Calculated properties

[HSE06] CsCl-type InRh [Pm-3m, No. 221], (110)-plane biaxial strain: +1.6%: volume = 16.6 Å^3/atom [observed: unstrained InRh (Pm-3m): volume 16.32 Å³/atom (diffraction)]
[SCAN] AlAsN2Ti4 [P-6m2, No. 187]: average DOS within approximately ±0.2 eV of the Fermi level = 0.435 states/eV per atom
[PBEsol+SOC] TlAt [Fm-3m]: calculated E_gap = 0.74 eV
[PBEsol] AuBaLa2 [P4mm, No. 99]: average DOS within approximately ±0.2 eV of the Fermi level = 1.258 states/eV per atom, mean carrier speed at the Fermi energy = 2.743 10⁵ m/s, Voigt–Reuss–Hill shear modulus = 15.38 GPa, isotropic Young's modulus in the Voigt–Reuss–Hill (VRH) scheme = 38.87 GPa, elastic tensor component C11 = 54.32 GPa, elastic tensor component C12 = 15.19 GPa
[optB88-vdW] Ca2GePSn2 [P4mm, No. 99]: average DOS within approximately ±0.2 eV of the Fermi level = 0.447 states/eV per atom
[PBEsol] hexagonal gallium(III) sulfide, (11-20)-plane biaxial strain: +1%: lattice parameter a = 6.446 Å, cell parameter along the c axis = 18.20 Å, density = 3.613 g/cm^3, out-of-plane strain ε_⊥ for the (11-20) orientation = -0.547 % [observed: unstrained Ga2S3 (P61): a = 6.385, c = 18.04 Å (diffraction structure determination); unstrained Ga2S3 (β): density 3.63 g/cm³ (300 K)]
[r2SCAN+SOC] Al7Cu [Pmmm, No. 47] (remark: doubtful): average DOS within approximately ±0.2 eV of the Fermi level = 0.350 states/eV per atom
[PET-MAD-S 1.6 (machine-learned potential)] Ag2BaInSn [I-4m2, No. 119]: lowest zone-centre optic mode frequency (negative when imaginary) = 33.13 1/cm
[optB88-vdW] ordered Zr0.5Ti0.5Ge [P2/m, No. 10]: formation energy per atom = -0.53 eV atom⁻¹
[PET-MAD-S 1.6 (machine-learned potential)] HgK2Se4Si [I-42m, No. 121]: volume = 27.5 Å^3/atom
[WC] B1 cesium fluoride: directional harmonic mean hole mass ⟨1/m_h*⟩⁻¹ = 1.869 m0
[r2SCAN+rVV10] GeMgO4Sn2 [I4mm, No. 107]: volume = 15.8 Å^3/atom
[PBEsol+U] I3PZn3 [Pm, No. 6]: average electron effective mass = 0.17 m0
[r²SCAN] LiNaNb2O4 [P-3m1, No. 164], (1,1) superlattice: formation energy per atom = -2.59 eV atom⁻¹
[r²SCAN] FePbRuZr [F-43m, No. 216], at the lattice parameters of ZrRuFeSn: average DOS within approximately ±0.2 eV of the Fermi level = 0.186 states/eV per atom, mean carrier speed at the Fermi energy = 1.765 10⁵ m/s, maximum atom-resolved spin moment = 0.000 μB
[HSE06+D3(BJ)] ordered Al2Se1.5S1.5 [Cm, No. 8], ε = +1% along [001], all other strain components zero: lowest zone-centre optic mode frequency (negative when imaginary) = 55.12 1/cm